r2SCAN+D3(BJ)-ATM gives CdO in No. 136 a volume of 16.8 Å³/atom. Experiment gives CdO (Fm-3m) a volume of 12.95 Å³/atom (diffraction).
PBE+D4+U gives ZnO in No. 216 (+3.6% shear strain between [001] and [110]) (remark: without LO-TO splitting) a highest zone-center phonon of 395 cm-1. When ZnO (P63mc) is measured, the highest zone-centre phonon is 552 cm⁻¹ (the silent B1 mode, at 10 K, by inelastic neutron scattering, on a single crystal).
SevenNet-l3i5 (machine-learned potential) predicts that SnSi7 in No. 8 has a volume of 22.0 Å³/atom.
WC predicts that wurtzite InAs has a volume of 28.1 Å³/atom. In the lab, InAs (F-43m) shows a volume of 27.79 Å³/atom (diffraction).
PBE+D3(BJ) gives TiBr4 in C2/c a calculated smallest direct gap of 1.771 eV.
DFT (PBEsol) predicts that LiMg2 in No. 194 (remark: doubtful) has a density of states within about 0.2 eV of the Fermi level of 0.384 states/eV per atom.
DFT (PBEsol) gives ScInN2 in No. 123 (-0.5% uniaxial strain along [001]) a calculated band gap of 0.51 eV.
DFT (PBE) gives body-centered cubic V a volume of 13.5 Å³/atom. Experimentally, V (Im-3m) has a volume of 13.78 Å³/atom (diffraction).